Calculated properties

We ran PBE on a neutral vacant Te site in a sheet of GaGeTe (24-atom supercell) (remark: doubtful) and found that its ionization potential (IP) is 4.58 eV.

When AlScMgO4 (R3m, rhombohedral) is calculated with LAK, the computed widest band gap in the vicinity of the Fermi level is 5.150 eV and the computed energy gap between occupied and unoccupied states is 5.150 eV.

When a neutral vacant vanadium site in VNbC2 (R-3m, rhombohedral) (28-atom supercell) is calculated with PBEsol, the average nearest-neighbor outward relaxation at the defect site is 0.044 angstrom and the maximum host-atom displacement is 0.091 angstrom.

When tetragonal BiOBr is calculated with PBE+D3(BJ), the average electronic part of the relative permittivity is 6.725, the zero-frequency electronic refractive index (directional average) is 2.593 and the birefringence Δn (ne − no) is -0.381. Experiment gives BiOBr (layered BiOBr, P4/nmm) a refractive index of 2.2 (nanostructure, at 1550 nm, in the basal plane, spectral ellipsometry).

We ran HSE06 on a (100) slab of ordered Si0.5Sn0.5 (Imm2, orthorhombic) (film thickness: 8.4 Å, termination: H) and found that its ionization potential (IP) is 4.92 eV.

We ran rev-vdW-DF2 on TaHf3Se7Te (P3m1, trigonal) and found that its density of states within about 0.4 eV of the Fermi energy is 0.276 states/eV per atom.

We ran MACE-MPA-0 (machine-learned potential) on Zn4Hg4S4TeSe3 (P3m1) and found that its formation energy from the elements is -0.42 eV/atom.

When the (010) surface of CrF2 (P21/c) (11.6 Å film) is calculated with SCAN, the magnetic moment is 1.33 μ_B/atom.

When the (110) surface of chalcopyrite AgGaS2 (I-42d) (7.9 Å film) is calculated with LDA, the computed Eg (direct) is 1.702 eV. Measurements on bulk AgGaS2 (I-42d) find a band gap of 2.64 eV (300 K, direct, absorption).

We ran HSEsol on a (11-20) slab of AlZnScO4 (R3m, rhombohedral) (4.9 Å thick layer) and found that its computed Eg (direct) is 4.074 eV.

We ran PBE on ordered GaSb0.75As0.25 (P-43m, cubic) and found that its incompressibility is 48 GPa.

We ran PET-OMat-S+D3(BJ) (machine-learned potential) on a Pb-for-Y substitution in YCaNa3Se4 (P-43m, cubic) (1 in every 4 substituted) and found that its ΔE_sub is 3.80 eV.

We ran PBEsol on Mn3Fe (Pm-3m) and found that its θD from the mean sound velocity is 651.8 K.

When a nanosheet of NbScN2Br2 (Pmm2, orthorhombic) (1 monolayer) is calculated with LDA (remark: doubtful), the ionization potential (IP) is 7.13 eV.

We ran LDA on Sn2SiGeO8 (Immm) and found that its V/N is 10.1 Å³ per atom.

We ran PBE on a (0001) slab of β-Sn3N4 (3.5 Å thick layer) and found that its computed Eg (direct) is 1.273 eV. As measured, bulk Sn3N4 (Fd-3m) has a band gap of 1.6 eV (powder, soft X-ray absorption and emission spectroscopy).

When 3C-SiC (F-43m, cubic) is calculated with PBEsol+D3(BJ), the computed widest band gap in the vicinity of the Fermi level is 1.236 eV and the computed energy gap between occupied and unoccupied states is 1.236 eV. In the lab, it shows a band gap of 2.23 eV (3C, 298 K, indirect).

When a neutral vacant Ni site in NiTiGe (Pnma, orthorhombic) (24-atom simulation cell, with respect to the elemental phases) is calculated with PBEsol, the defect formation enthalpy ΔHf is 1.81 eV.

We ran AM05 on the neutral Cs self-interstitial in cubic HgCsCl3 (Pm-3m, cubic) (40-atom simulation cell, with respect to the elemental phases) (remark: doubtful) and found that its defect formation enthalpy ΔHf is -1.72 eV.

When a sheet of BN (Fmm2) (2 layers) is calculated with HSE06@PBE, the ionization potential (IP) is 6.56 eV.

We ran PBE on the (11-20) surface of TlBiS2 (R-3m) (6.1 Å film) (remark: doubtful: it includes the strain energy of another functional's geometry) and found that its surface formation energy is 0.48 J m-2.

We ran SevenNet-0 (machine-learned potential) on a substitutional B atom in C (R-3m, rhombohedral) (+0.5% (111) epitaxial strain, dopant fraction 1/32) and found that its ΔE_sub is 0.91 eV.

We ran HSE06@PBE on a (111) slab of diamond cubic Si (Fd-3m, cubic) (film thickness: 15.8 Å, termination: H) and found that its ionization potential (IP) is 5.07 eV.

When a (11-20) slab of AlB2-type ScB2 (6.3 Å thick layer) is calculated with AM05 (remark: doubtful), the density of states within about 0.2 eV of the Fermi energy is 0.605 states/eV per atom.

We ran r2SCAN+D3(BJ) on Zn4ScNaN4 (P2/m, monoclinic) and found that its incompressibility is 142 GPa.

We ran PBE on a (11-20) slab of AlBaSiH (P3m1, trigonal) (4.3 Å thick layer) and found that its ionization potential (IP) is 3.71 eV.

When a neutral H interstitial defect in TiP (P63/mmc, hexagonal) (32-atom simulation cell, P-rich chemical potentials) is calculated with PBEsol, the defect formation enthalpy ΔHf is 0.66 eV.

We ran PBE+D3(BJ) on a Bi-for-Ta substitution in 1T-TaS2 (11.1% Bi substitution) (remark: doubtful: the cells may differ in a second way, such as a distortion that only some of them made, so their differences needn't come from the stated change) and found that its density of states within about 0.4 eV of the Fermi energy is 0.314 states/eV per atom.

We ran PBE on a (11-20) slab of Zn2CaAs2 (P-3m1, trigonal) (6.3 Å thick layer) and found that its average nearest-neighbor distance is 2.590 angstrom, its extent of the slab's atomic coordinates along the surface normal is 4.530 angstrom and its minimum distance between any two atoms is 2.487 angstrom.

When Ni (Fm-3m) is calculated with PBE, the V/N is 10.9 Å³ per atom. Measurements on it find a volume of 10.94 Å³/atom (293 K, diffraction).

We ran RPBE on a (11-20) film of GeTe (about 13 Å thick, with Sn for the outermost Ge) and found that its CBM depth below vacuum is 3.75 eV.

We ran PBEsol on a (11-20) slab of CuCo (P-6m2, hexagonal) (6.1 Å thick layer) and found that its E_vac − EF is 4.59 eV.